Simulation summary

- BiBa₄Te₂Br [#139]: PET-OMAD-S+D3(BJ) (machine-learned potential) atomic volume 39.8 Å³ per atom
- manganese monosilicide [#221]: OFR2 atomic volume 10.6 Å³ per atom; vs measured: MnSi (P213): volume = 11.82 Å³/atom (diffraction)